B1 K3 P2 (space group C2/c, no. 15) by r2SCAN meta-GGA => calculated widest gap near the Fermi level 2.037 eV, calculated gap between filled and empty levels 2.037 eV
CuGaSi2O6 (space group R3), neutral Ga-on-Si antisite (site 2 of 2), 40-atom cell by HSE06 hybrid DFT => calculated widest gap near the Fermi level 1.892 eV, calculated gap between filled and empty levels 0.233 eV, net spin moment of the cell 1 μB, largest spin moment on one atom 0.282 μB
ordered Cd₀.₂₅Zn₀.₇₅S₀.₅Te₀.₅ (space group P3m1, no. 156) by DD-RSH-CAM => calculated widest gap near the Fermi level 1.662 eV, calculated gap between filled and empty levels 1.662 eV
Ba1 Mn1 O4 Sr1 (space group I4mm, no. 107), Pb substituting for Sr (PbSr), 1 in 4 by HSE06 hybrid DFT => calculated widest gap near the Fermi level 1.737 eV, calculated gap between filled and empty levels 1.737 eV, net spin moment of the cell 0.000 μB, largest spin moment on one atom 2.719 μB
Ga2Al3P3Sb2 (space group Cm), Bi substituting for Sb (site 2 of 2), 1 in 6 by revM06 => calculated widest gap near the Fermi level 2.432 eV, calculated gap between filled and empty levels 2.432 eV
21R-SiC, Bi substituting for Si (BiSi) (site 2 of 7), 14.3% Bi by HSE06 hybrid DFT => calculated widest gap near the Fermi level 0.519 eV, calculated gap between filled and empty levels 0.272 eV, net spin moment of the cell 1 μB, largest spin moment on one atom 0.484 μB [experimental value: undoped SiC (21R, R3m): band gap 2.86 eV (exciton energy gap, at 4.2 or 6 K)]
gamma-Li₃PS₄, I substituting for S (IS) (site 2 of 3), 1 in 16 by GW (G₀W₀@r2SCAN) (remark: doubtful) => calculated widest gap near the Fermi level 2.100 eV
ordered W₀.₅Mo₀.₅SSe (space group P6̄m2, no. 187), P substituting for S (PS), 1 in 8 by DFT-LDA => calculated widest gap near the Fermi level 0.440 eV, calculated gap between filled and empty levels 0.000 eV [experimental value: W0.5Mo0.5SSe (alloy, P63/mmc): optical gap 1.74 eV (nanostructure, UV-Vis absorbance)]